Simulation summary

LuNbSi2 in Pmc21 was studied in r²SCAN+SOC, where its mean density of states in a window of roughly ±0.2 eV centred on E_F equals 0.235 states/eV per atom.
manganese monosulfide (MnS) in P63/mmc was studied in GGA-PBEsol (remark: doubtful), where its mean density of states in a window of roughly ±0.2 eV centred on E_F equals 0.111 states/eV per atom.
Within r²SCAN, Cu3Ga3Sn2 in P4mm is found to have a mean density of states in a window of roughly ±0.2 eV centred on E_F of 0.374 states/eV per atom.
RhPd in P4/mmm (-2.4% [110] uniaxial strain) was studied in GGA-PBE, where its mean density of states in a window of roughly ±0.2 eV centred on E_F equals 1.940 states/eV per atom, its average Fermi velocity equals 3.309 10⁵ m/s, its total energy per atom referenced to zero strain equals 5.135 meV per atom and its stress along the uniaxial loading direction (positive for tension) equals -4.175 GPa.
Within DFT-LDA, cubic barium ruthenate is found to have a mean density of states in a window of roughly ±0.2 eV centred on E_F of 0.827 states/eV per atom, a spin polarization near E_F of 3.91 % and a maximum site-projected spin moment of 0.596 Bohr magnetons.
Within GGA-PBEsol, GdYSi4 in I-4m2 is found to have a mean density of states in a window of roughly ±0.2 eV centred on E_F of 0.474 states/eV per atom, a spin polarization near E_F of -13.20 % and a maximum site-projected spin moment of 6.722 Bohr magnetons.
Within LAK, IrAg2CuAl2 in P-4m2 (at 12 GPa) is found to have a mean density of states in a window of roughly ±0.2 eV centred on E_F of 0.288 states/eV per atom.
Within GGA-PBEsol, ordered Cu3Al0.5Ga0.5 in Pmm2 (at p = 10 GPa) is found to have a mean density of states in a window of roughly ±0.2 eV centred on E_F of 0.297 states/eV per atom.
CuSnO2 in P4mm was studied in vdW-DF (remark: doubtful: it relaxed to a cell whose proportions differ from the given one's by over 8%), where its mean density of states in a window of roughly ±0.2 eV centred on E_F equals 0.425 states/eV per atom and its average Fermi velocity equals 3.279 10⁵ m/s.
VAl in P-6m2 was studied in LAK, where its mean density of states in a window of roughly ±0.2 eV centred on E_F equals 0.565 states/eV per atom and its average Fermi velocity equals 3.871 10⁵ m/s.
PdNiGe2 in Pmn21 was studied in r²SCAN, where its mean density of states in a window of roughly ±0.2 eV centred on E_F equals 0.304 states/eV per atom.
fcc cobalt was studied in DFT-LDA, where its mean density of states in a window of roughly ±0.2 eV centred on E_F equals 1.197 states/eV per atom, its average Fermi velocity equals 3.590 10⁵ m/s, its spin polarization near E_F equals -67.20 % and its maximum site-projected spin moment equals 1.618 Bohr magnetons. Measurements on Co (cubic close-packed (fcc), nanocrystalline, Fm-3m) find an ordered moment of 1.8 μB (film, 21.6 nm, for Co, 300 K, SQUID magnetometry).
Within GGA-PBE, Zr3Mn3Bi2 in R32 is found to have a mean density of states in a window of roughly ±0.2 eV centred on E_F of 1.061 states/eV per atom, a spin polarization near E_F of -22.63 % and a maximum site-projected spin moment of 2.735 Bohr magnetons.
CaHfNi2C2 in P-4m2 (biaxial ε_∥ = -3%, (001) plane) was studied in r²SCAN, where its mean density of states in a window of roughly ±0.2 eV centred on E_F equals 0.347 states/eV per atom.
Mg2CaHgTe4 in R3m was studied in GGA-PBEsol (remark: doubtful), where its mean density of states in a window of roughly ±0.2 eV centred on E_F equals 0.161 states/eV per atom.
Mn6CuZnN2 in P4/mmm was studied in DFT-LDA (remark: doubtful), where its mean density of states in a window of roughly ±0.2 eV centred on E_F equals 1.231 states/eV per atom and its maximum site-projected spin moment equals 1.054 Bohr magnetons.
Within r²SCAN, Si3C in P-4m2 is found to have a mean density of states in a window of roughly ±0.2 eV centred on E_F of 0.079 states/eV per atom.
Within GGA-PBE, CuPt-ordered InAs0.5Sb0.5 (remark: doubtful) is found to have a mean density of states in a window of roughly ±0.2 eV centred on E_F of 0.045 states/eV per atom.
Co2RuAl in Fm-3m was studied in GGA-PBEsol, where its mean density of states in a window of roughly ±0.2 eV centred on E_F equals 0.782 states/eV per atom, its average Fermi velocity equals 2.907 10⁵ m/s, its spin polarization near E_F equals -23.31 %, its maximum site-projected spin moment equals 1.462 Bohr magnetons, its Drude plasma energy ħω_p averaged over directions equals 4.814 eV and its ρ_0λ averaged over transport directions equals 8.776 10⁻¹⁶ Ω m².
CoRuNi2Ge4 in Pm was studied in GGA-PBEsol, where its mean density of states in a window of roughly ±0.2 eV centred on E_F equals 0.402 states/eV per atom.
Zr2TiPdSi4 in Pm (+4.5% uniaxial deformation along [001], cell otherwise fixed) was studied in GGA-PBEsol, where its mean density of states in a window of roughly ±0.2 eV centred on E_F equals 0.423 states/eV per atom, its total energy per atom referenced to zero strain equals 15.45 meV per atom and its stress along the uniaxial loading direction (positive for tension) equals 6.625 GPa.
Within GGA-PBE, rocksalt silver monofluoride in Fm-3m (remark: doubtful) is found to have a mean density of states in a window of roughly ±0.2 eV centred on E_F of 0.150 states/eV per atom.
1T-platinum ditelluride was studied in GGA-PBEsol, where its mean density of states in a window of roughly ±0.2 eV centred on E_F equals 0.423 states/eV per atom.
HfWN in Cm was studied in r²SCAN, where its mean density of states in a window of roughly ±0.2 eV centred on E_F equals 0.293 states/eV per atom.
ordered Ta0.5Nb0.5S2 in P-6m2 was studied in TPSS, where its mean density of states in a window of roughly ±0.2 eV centred on E_F equals 0.831 states/eV per atom.
HS in P63mc was studied in r²SCAN+rVV10, where its mean density of states in a window of roughly ±0.2 eV centred on E_F equals 0.450 states/eV per atom, its average Fermi velocity equals 6.448 10⁵ m/s and its energy relative to the P41212 phase equals 431.3 meV per atom.
Cu5NiSn2 in Pm (+1.6% [001] uniaxial strain) was studied in GGA-PBEsol, where its mean density of states in a window of roughly ±0.2 eV centred on E_F equals 0.353 states/eV per atom, its total energy per atom referenced to zero strain equals 1.301 meV per atom and its stress along the uniaxial loading direction (positive for tension) equals 1.818 GPa.
Within GGA-PBEsol, Ru2PtNi in P4/mmm (using the Fe2PtNi cell parameters) is found to have a mean density of states in a window of roughly ±0.2 eV centred on E_F of 1.437 states/eV per atom, an average Fermi velocity of 3.381 10⁵ m/s and a maximum site-projected spin moment of 0.000 Bohr magnetons.
MnVPAs in P3m1 was studied in GGA-PBEsol, where its mean density of states in a window of roughly ±0.2 eV centred on E_F equals 0.708 states/eV per atom, its average Fermi velocity equals 2.272 10⁵ m/s, its spin polarization near E_F equals -1.90 % and its maximum site-projected spin moment equals 1.843 Bohr magnetons.
TiPtSi2 in Pmma was studied in revPBE, where its mean density of states in a window of roughly ±0.2 eV centred on E_F equals 0.516 states/eV per atom.
GeSiCSn in Pmm2 (at p = 4.5 GPa) was studied in GGA-PBEsol, where its mean density of states in a window of roughly ±0.2 eV centred on E_F equals 0.249 states/eV per atom and its average Fermi velocity equals 8.652 10⁵ m/s.
Ta2VN3 in P-6 was studied in PW91 (remark: doubtful), where its mean density of states in a window of roughly ±0.2 eV centred on E_F equals 0.202 states/eV per atom.